GGA-PBEsol run on BeZn4STe4 (space group I-4) finished: volume per atom = 24.7 A^3/atom
r2SCAN+SOC run on Mg3Cu3S4Te2 (space group P3m1) finished: volume per atom = 22.5 A^3/atom
GGA-PBEsol run on barium zirconium manganese oxide (Ba2ZrMnO6) (space group Fm-3m) (remark: not the ground state) finished: volume per atom = 12.9 A^3/atom
r2SCAN+D3(BJ) run on Zr3MoS4Se2Te2 (space group P1) finished: volume per atom = 24.0 A^3/atom
r²SCAN run on yttrium scandium aluminum nitride (YSc2Al3N6) (space group P-3m1) finished: volume per atom = 10.3 A^3/atom
SevenNet-l3i5 (machine-learned potential) run on MoCu2Al intermetallic (space group P4/mmm) finished: volume per atom = 13.6 A^3/atom
GGA-PBEsol run on K2HfCl2I4 (space group C2/m), -2.4% uniaxial strain along [001] finished: volume per atom = 35.5 A^3/atom
GGA-PBEsol run on Cd2Be2S3Se (space group Amm2), at 7.5 GPa finished: volume per atom = 18.0 A^3/atom
r2SCAN+D3(BJ) run on Hf3Se4Te2 (space group C2/m) finished: volume per atom = 27.4 A^3/atom
GGA-PBEsol run on NiAu intermetallic (space group P4/nmm), at a pressure of 2 GPa finished: volume per atom = 13.6 A^3/atom
HSE run on In4Sn intermetallic (space group C2/m), +0.75% equibiaxial strain in (001) finished: volume per atom = 27.1 A^3/atom
r²SCAN run on barium cadmium silver germanide (BaCdAgGe2) (space group I-4m2) finished: volume per atom = 23.9 A^3/atom
GGA-PBEsol run on Ti3MoIn2 intermetallic (space group P4/mmm) finished: volume per atom = 17.5 A^3/atom
CHGNet 0.3.0 (machine-learned potential) run on Rb2CsKAg4S4 (space group C2/m) finished: volume per atom = 28.9 A^3/atom
r²SCAN run on PdGeTe (space group F-43m) finished: volume per atom = 22.1 A^3/atom
GGA-PBEsol run on indium aluminum phosphide (In3AlP4) (space group I-42m) finished: volume per atom = 24.0 A^3/atom
MEAM (force field) run on Mn2Fe3 intermetallic (space group Fmmm), at a pressure of 12 GPa finished: volume per atom = 11.2 A^3/atom
HSE run on sodium barium phosphide (Na2BaP2) (space group I4/mmm) finished: volume per atom = 24.7 A^3/atom
vdW-DF3-opt2 run on CaScCu2Pb2 intermetallic (space group P-3m1), +0.5% equibiaxial strain in (0001) finished: volume per atom = 21.9 A^3/atom
HSE run on Ga2Al4N3P3 (space group Cm) finished: volume per atom = 15.0 A^3/atom
PET-OMat-S (machine-learned potential) run on InAlGa2P3As (space group Pm) finished: volume per atom = 22.9 A^3/atom
MACE-MPA-0 (machine-learned potential) run on beryllium cadmium oxide (BeCdO2) (space group I-42d), uniaxially strained by +1% along [100] finished: volume per atom = 10.8 A^3/atom
HSE run on sodium lanthanum telluride (NaLaTe2) (space group R-3m) finished: volume per atom = 34.8 A^3/atom
r²SCAN run on RbLi2AsBr6 (space group R-3) finished: volume per atom = 32.6 A^3/atom
r²SCAN run on BiAlPAs (space group P-4m2) finished: volume per atom = 27.5 A^3/atom
GGA-PBEsol run on Hf2ZrIn9 intermetallic (space group Fmmm) finished: volume per atom = 21.6 A^3/atom
MS2 run on AuRhCuZn intermetallic (space group F-43m) finished: volume per atom = 13.7 A^3/atom
HSE run on Sc2CuGa3 intermetallic (space group P3m1) finished: volume per atom = 17.4 A^3/atom
rVV10 run on HfV2S3Se3 (space group P3m1) finished: volume per atom = 21.2 A^3/atom
HSE run on Al3AsSb2 (space group P3m1), at a pressure of 1 GPa finished: volume per atom = 26.7 A^3/atom
r²SCAN run on potassium orthovanadate (space group I-42m), +1% equibiaxial strain in (001) finished: volume per atom = 20.2 A^3/atom; vs lab value: unstrained K3VO4 (I-42m): volume = 17.82 Å³/atom (diffraction)
SevenNet-l3i5 (machine-learned potential) run on barium copper telluride (BaCuTe2) (space group I-4m2) finished: volume per atom = 30.7 A^3/atom